Sr₂Rh₅B₄(133) [Fmmm] / r²SCAN / surface energy: 1.6 J/m²
Fe₇InN₂ [Fm3̄m], compare: mixture / RPBE / volume in RPBE: 11.70 Å³ per atom / formation energy in RPBE: 0.062 eV per atom / largest moment on an atom in RPBE: 3.08 μB
NaCl-type BaPo / perturbation theory (r2SCAN) / electronic permittivity, as AMSET was given it: 6.0
TlMoF₄ [C2/c] / HSE06 with independent particles / Abbe number on HSE06's bands: 31.5 / electronic permittivity by independent particles on HSE06's bands: 3.02 / absorption coefficient at 193 nm on HSE06's bands: 40.76 per μm
CaS₃ [Aea2] / r2SCAN+rVV10 / volume: 22 Å³ per atom
K2TiO3 [Cmcm] / TASK / calculated excess of the least direct gap over the band gap in TASK: 0.00 eV
perovskite YGaO₃ [Pnma] / HSE06, on the structure from r2SCAN / electronic permittivity in HSE06: 4.01
Cu₂InBSe₄ [I4̄2m] / r²SCAN / bulk modulus: 77 GPa
SnTe₂ [P3̄m1] / r2SCAN+rVV10 / volume: 32 Å³ per atom
Fe6SiB2 [Immm], (111) surface / r²SCAN / work function: 4.9 eV
MgGa₂SiN₄(110) [Pmn2₁] / r²SCAN / surface energy: 1.8 J/m²
MgTi₄C₃(0001) [R3̄m] / r²SCAN / surface energy: 1.4 J/m²
Hg₂Tl₇ [C2/m] / r2SCAN, with independent particles / film's extinction coefficient k at 193 nm: 1.53 / film's refractive index n at 193 nm: 0.60 / thickness for an optical density of 3 at 193 nm: 77 nm
Co₇Ni₆ [R3̄m] / r²SCAN / shear modulus: 68 GPa / Young's modulus: 182 GPa
Na8Ag3 [R-3m] / r2SCAN+rVV10 / mean ε2 of the transitions between bands from 800 to 2500 nm: 30.8 / mean absorption of a small sphere in water from 700 to 1350 nm: 2.7 μm² per μm³ / mean absorption of a small sphere in water from 400 to 700 nm: 50.9 μm² per μm³
Sc₂Ti₂O₇ [C2/m] / r²SCAN / calculated least direct gap: 4.34 eV
ordered GaSb₀.₅As₀.₅ [I4̄2d] / DD-r2SCANH with spin-orbit coupling / excess of the least direct gap over the band gap by DD-r2SCANH: 0.00 eV
Zr₃Ni₄Ge₄ [Immm] / r²SCAN / density: 8.06 g/cm³ / energy above competing phases: -11 meV/atom / cohesive energy: 5.41 eV/atom / states at Fermi level: 0.28 per eV per atom
RuZn₅ [Immm] / phonons alone in r2SCAN, at 300 K / mean free path of electrons at 300 K in r2SCAN: 7.3 nm
Ni4V2O9 [P-3c1], (10-12) surface / r2SCAN+U / surface energy: 1.2 J/m²
CrSeBr(001) [Pmmn] / r2SCAN+rVV10 / ionization potential: 6.3 eV
BaZnOS [Cmcm] / r2SCAN+rVV10 / energy of formation: -2.1 eV per atom
Pb₂Ti₃O₈ [C2/m] / r²SCAN / density: 6.31 g/cm³ / energy above competing phases: 26 meV/atom / cohesive energy: 5.96 eV/atom
Ba₃Ti₂O₇ [Fmm2] / r²SCAN / shear modulus: 53 GPa / Young's modulus: 135 GPa
layered Li2MnO3 [C2/m] / HSE / calculated band gap: 4.1 eV [measured: band gap 2.17 eV (powder, diffuse reflectance)]
AlB2 [P6/mmm] / GGA-PBEsol / shear modulus: 124 GPa / Young's modulus: 305 GPa [measured: Young's modulus 500 GPa (single crystal, platelets, tensile, in platelet plane)]
Sc₂ZnS [R3̄m] / r²SCAN / shear modulus: 47 GPa / Young's modulus: 119 GPa
TbAgSb₂ [P4/nmm] / r²SCAN / density: 8.62 g/cm³ / energy above competing phases: -21 meV/atom / states at Fermi level: 0.27 per eV per atom
δ-AuSn / r²SCAN / shear modulus: 24 GPa / Young's modulus: 65 GPa [measured: Young's modulus 87 GPa (nanoindentation)]
TiMoTc₂(221) [Fm3̄m] / r²SCAN / work function: 4.0 eV
La₄P₃S [Cmmm] / phonons alone in r2SCAN, at 300 K / mean free path of electrons at 300 K in r2SCAN, with any correction for spin-orbit coupling: 13.3 nm / phonon-limited resistivity at 300 K in r2SCAN, with any correction for spin-orbit coupling: 22.54 μΩ cm
HfZr₃BN₃ [Pm3̄m] / r²SCAN / density: 8.40 g/cm³ / energy above competing phases: 46 meV/atom / cohesive energy: 7.15 eV/atom / states at Fermi level: 0.29 per eV per atom